crystal & space group & case & theory & remark & result & expt. \\
\hline
Hg$_2$SnPbS$_2$ & Pm & - & PBEsol & - & atomic volume 25.8 Å3/atom & - \\
AgRhPdZn & F-43m & - & PET-MAD-S 1.6 (machine-learned potential) & - & Hill-averaged shear modulus G$_H$ 37.01 GPa; Hill Young's modulus E$_H$ 102.9 GPa; elastic tensor component C$_{11}$ 175.0 GPa; elastic tensor component C$_{12}$ 146.3 GPa; elastic tensor component C$_{44}$ 68.43 GPa; Voigt-Reuss-Hill Poisson ratio ν$_{VRH}$ 0.390 & - \\
Au$_3$InSb$_2$ & I4/mmm & - & LDA & - & calculated bandgap 0.00 eV & - \\
ordered Ba$_{0.75}$Sr$_{0.25}$GaSi & P-6m2 & - & PBEsol & - & atomic volume 25.2 Å3/atom & - \\
MgNiP & P4/nmm & - & HSE06 & - & D(E) averaged from about 0.2 eV below to about 0.2 eV above E$_F$ 0.336 states/eV per atom & - \\
KCN (potassium cyanide) & Pmmn & - & vdW-DF-cx & - & calculated smallest valence-to-conduction band gap at the same k-point 5.366 eV & - \\
In$_7$PAs$_6$ & R3m & -2% strain applied along the [11-20] axis & r2SCAN & without LO-TO splitting & highest-frequency Γ mode without LO–TO splitting 318 1/cm & - \\
BeZnO2 & I-42d & +1.5% biaxial strain in the (100) plane, other dimensions held & PBEsol & - & calculated smallest valence-to-conduction band gap at the same k-point 2.629 eV & - \\
GeSi$_8$C & R3m & lattice parameters set to SnSi$_8$C values & r2SCAN & without LO-TO splitting & highest-frequency Γ mode without LO–TO splitting 701 1/cm & - \\
Mg$_2$GeO$_4$ (magnesium orthogermanate) & Imma & at p = 4 GPa & PBEsol & without LO-TO splitting & highest-frequency Γ mode without LO–TO splitting 793 1/cm & Mg2GeO4 (Fd-3m) at ambient pressure: highest zone-centre phonon = 777 cm⁻¹ (powder, Raman) \\
In$_2$AlAs$_3$ & P3m1 & - & PBEsol+D3(BJ) & - & calculated smallest valence-to-conduction band gap at the same k-point 0.343 eV & - \\
CsTl$_2$NbSe$_4$ & I-42m & - & vdW-DF-cx & - & atomic volume 33.3 Å3/atom & - \\
Ba$_2$CaSi$_6$ & R-3 & - & HSE06 & doubtful: it includes the strain energy of another functional's geometry & formation energy from the elements -0.36 eV per atom & - \\
TaNb2Mo5 & I4/mmm & -1.5% biaxial strain in the (001) plane & LDA & - & D(E) averaged from about 0.2 eV below to about 0.2 eV above E$_F$ 0.528 states/eV per atom; E$_{strained}$ − E$_{unstrained}$ 10.94 meV/atom; average in-plane stress (σ$_{xx}$ + σ$_{yy}$)/2 (tensile > 0) -7.675 GPa & - \\
GaAl$_2$B$_2$Sb$_5$ & R3m & -1% strain applied along the [0001] axis & AM05 & - & E$_{strained}$ − E$_{unstrained}$ 1.022 meV/atom; tension-positive uniaxial stress -1.322 GPa & - \\
BaN$_2$ (barium pernitride) & C2/c & - & r²SCAN+rVV10 & - & D(E) averaged from about 0.2 eV below to about 0.2 eV above E$_F$ 0.470 states/eV per atom & - \\
Ti$_2$VPt & P4/mmm & lattice parameters set to Hf$_2$VPt values & HSE06 & - & calculated bandgap 0.00 eV & - \\
Sc$_3$As$_2$S & Immm & (100) in-plane biaxial strain of -2% & PBEsol & - & calculated bandgap 0.00 eV & - \\
ScHf$_3$Nb$_2$ & P-62m & - & HSE06 & - & calculated bandgap 0.00 eV & - \\
Sn4O & Pm-3m & - & HSE06 & - & Voigt-Reuss-Hill Poisson ratio ν$_{VRH}$ 0.390; polycrystalline longitudinal sound velocity 3.452 km s⁻¹; speed of sound (shear waves, polycrystal) 1.467 km s⁻¹; elastic-constant Debye temperature T$_D$ 173.3 K & - \\
LiScTe2 & R-3m & - & PET-MAD-S 1.6 (machine-learned potential) & - & lowest ω$_{opt}$(Γ) (< 0 if imaginary) 90.84 1/cm & - \\
ordered SnSe$_{1.25}$S$_{0.75}$ & Cm & - & rev-vdW-DF2 & doubtful: the gap is so narrow that the bands may be inverted & direction-averaged hole mass m$_h$ (harmonic mean) 0.620 m_e & - \\
HfZr$_2$SnO$_8$ & P-42m & - & r²SCAN+D3(BJ)-ATM & - & calculated smallest valence-to-conduction band gap at the same k-point 4.475 eV & - \\
V$_2$Cu$_3$Pd$_3$ & C222 & - & r2SCAN & not the ground state & formation energy from the elements -0.13 eV per atom & - \\
SrNiAuCd & R3m & (11-20) in-plane biaxial strain of +4.5% & r2SCAN & - & out-of-plane strain ε$_⊥$ for the (11-20) orientation -3.828 % & - \\
Ti$_3$Mo$_2$ & I4/mmm & - & HSE12+SOC & - & atomic volume 16.2 Å3/atom & - \\
ZnSeF & C2 & (001) in-plane biaxial strain of +0.8% & HSE06 & without LO-TO splitting & highest-frequency Γ mode without LO–TO splitting 497 1/cm & - \\
YInO3 & Pnma & at 4.5 GPa & r2SCAN & - & static dielectric constant 33.5 & YInO3 (hexagonal, P63cm) at ambient pressure: static permittivity = 10 (298 K, impedance analysis) \\
MgSnTe$_2$ & R-3m & - & MACE-MPA-0 (machine-learned potential) & - & elastic tensor component C$_{44}$ 30.36 GPa; Voigt-Reuss-Hill Poisson ratio ν$_{VRH}$ 0.263; polycrystalline longitudinal sound velocity 3.592 km s⁻¹; speed of sound (shear waves, polycrystal) 2.036 km s⁻¹; elastic-constant Debye temperature T$_D$ 217.1 K & - \\
BaBi$_2$O$_4$ & C2/m & (100) in-plane biaxial strain of -1.2% & RS-DDH & - & calculated bandgap 4.25 eV & - \\
Os2AlInO8 & P-1 & - & PBEsol & - & calculated bandgap 0.00 eV & - \\
Pb$_3$Mg$_2$S$_3$Se$_2$ & R3m & - & PBEsol & doubtful & ε$_∞$ (isotropic average) 11.41; mean κ$_{lat}$ (T = 300 K) 1.305 W/mK; lattice thermal conductivity κ$_⊥$ (normal to c) at room temperature 1.304 W/mK; lattice thermal conductivity κ$_L$ along c at room temperature 1.307 W/mK; average lattice thermal conductivity of the isotopically pure crystal at room temperature 1.308 W/mK; direction-averaged n(0) 3.378 & - \\